{"compound": "L12 PdPt₃", "method": "SevenNet-0 (machine-learned potential)", "formation enthalpy [eV atom⁻¹]": -0.03}
{"compound": "boron nitride", "system": "neutral vacant N site (VN) in a sheet, 32 atoms/cell", "method": "DFT (PBE)", "total magnetization of the cell [μ_B]": 1, "largest single-site spin moment (m_max) [μ_B]": 0.048}
{"compound": "Th₂Ag (101) surface", "space_group": "I4/mcm, no. 140", "system": "film 4.5 angstroms in thickness", "method": "DFT (PBEsol)", "γ_surf [J/m²]": 1.35}
{"compound": "Y₃ThP₈", "space_group": "Pm, no. 6", "method": "DFT (PBEsol)", "DOS near E_F (about ±0.4 eV) [states/eV per atom]": 0.469}
{"compound": "A-type yttria (11-20) surface", "space_group": "P-3m1, no. 164", "system": "film 7.3 angstroms in thickness", "method": "DFT (PBEsol)", "valence band maximum below the vacuum level [eV]": 4.43}
{"compound": "Ta2V", "space_group": "I4/mmm", "system": "(110) surface, 6.7 Å film", "method": "DFT (PBE)", "DOS near E_F (about ±0.2 eV) [states/eV per atom]": 1.299}
{"compound": "InGa₂Al₂As₂P₃", "space_group": "Cm, no. 8", "method": "WC", "directionally averaged hole effective mass (harmonic mean) [m_0]": 0.187}
{"compound": "PdNi", "space_group": "R-3m, no. 166", "method": "DFT (PBE)", "DOS near E_F (about ±0.4 eV) [states/eV per atom]": 1.504, "spin polarization ratio near the Fermi energy [%]": -62.88, "largest single-site spin moment (m_max) [μ_B]": 0.843}
{"compound": "CoNiSi4", "space_group": "P4/mmm", "system": "(101) surface, 6.2 Å film", "method": "DFT-LDA", "remark": "doubtful", "DOS near E_F (about ±0.2 eV) [states/eV per atom]": 0.241}
{"compound": "PbSnO2", "space_group": "P4/nmm", "system": "neutral Sn-on-Pb antisite, 32-atom cell", "method": "PBE+D3(BJ)", "average outward relaxation of the first-neighbor shell around the defect [Å]": -0.060, "maximum host-atom displacement [Å]": 0.060}
{"compound": "cubic BTO", "system": "Nb atom occupying a Ti lattice site (NbTi), 1/8 substitution", "method": "DFT (PBEsol)", "remark": "doubtful", "total magnetization of the cell [μ_B]": 0.052, "largest single-site spin moment (m_max) [μ_B]": 0.015}
{"compound": "HfPtS₄", "space_group": "P2/m, no. 10", "method": "PBE+D3(BJ)", "lattice parameter a [Å]": 5.623, "unit cell dimension b [Å]": 3.596, "length of lattice vector c [Å]": 5.883, "calculated density [g/cm³]": 7.011, "lattice angle β of the conventional cell [degrees]": 92.24, "average layer-to-layer distance [Å]": 5.619}
{"compound": "AuCuSn₂ (010) surface", "space_group": "Imm2, no. 44", "system": "film 10.5 angstroms in thickness", "method": "DFT (PBEsol)", "γ_surf [J/m²]": 1.16}
{"compound": "ordered CdTe₀.₂₅Se₀.₇₅", "space_group": "P-43m, no. 215", "method": "PET-OMAD-S (machine-learned potential)", "θ_D from elastic constants [K]": 171.0}
{"compound": "BaCu₂As₂ (100) surface", "space_group": "I4/mmm, no. 139", "system": "film 4.2 angstroms in thickness", "method": "rev-vdW-DF2", "work function φ [eV]": 3.33}
{"compound": "rock-salt yttrium mononitride", "method": "r2SCAN meta-GGA", "V/N [Å^3/atom]": 14.7, "measured": "volume 14.65 Å³/atom (diffraction)"}
{"compound": "ordered CdTe₀.₅Se₀.₅", "space_group": "P-4m2, no. 115", "method": "r2SCAN meta-GGA", "calculated density [g/cm³]": 5.605, "nearest-neighbor distance averaged over all atoms [Å]": 2.717, "average distance from Te to its 4 nearest neighbors [Å]": 2.814, "average distance from Se to its 4 nearest neighbors [Å]": 2.685}
{"compound": "BiSbTe₃", "space_group": "R3m, no. 160", "system": "neutral antisite Sb on the Te sublattice (SbTe) (next to 3 Bi), supercell size: 35 atoms, reference: pure elements", "method": "PET-MAD-S 1.6+D3(BJ) (machine-learned potential)", "defect formation enthalpy ΔH_f [eV]": 0.80}
{"compound": "ordered W₀.₅Mo₀.₅Te₂", "space_group": "Cm, no. 8", "system": "nanosheet, thickness 1 layer", "method": "PBE+D3(BJ)", "cleaving energy [J/m²]": 0.59}
{"compound": "Li₅Al₄ (10-10) surface", "space_group": "P-3m1, no. 164", "system": "film 7.7 angstroms in thickness", "method": "DFT (PBEsol)", "work function φ [eV]": 3.41}
{"compound": "ordered Sn₀.₁₂₅Si₀.₈₇₅", "space_group": "Cm, no. 8", "system": "neutral vacant Sn site (VSn), 32 atoms/cell", "method": "DFT (PBEsol)", "average outward relaxation of the first-neighbor shell around the defect [Å]": -0.372, "maximum host-atom displacement [Å]": 0.575}
{"compound": "palladium (110) surface", "space_group": "Fm-3m, no. 225", "system": "film 9.6 angstroms in thickness", "method": "DFT (PBEsol)", "nearest-neighbor distance averaged over all atoms [Å]": 2.681, "height difference between the highest and lowest nuclei in the film [Å]": 8.057, "shortest interatomic distance [Å]": 2.667}
{"compound": "Al₃As₂Bi (100) surface", "space_group": "I-4m2, no. 119", "system": "film 8.3 angstroms in thickness", "method": "LAK", "valence band maximum below the vacuum level [eV]": 4.70}
{"compound": "Ga₅AlN₆", "space_group": "Cm, no. 8", "system": "neutral vacant N site (VN) (site 1 of 6), supercell size: 36 atoms, reference: pure elements", "method": "DFT (PBEsol)", "defect formation enthalpy ΔH_f [eV]": 4.89}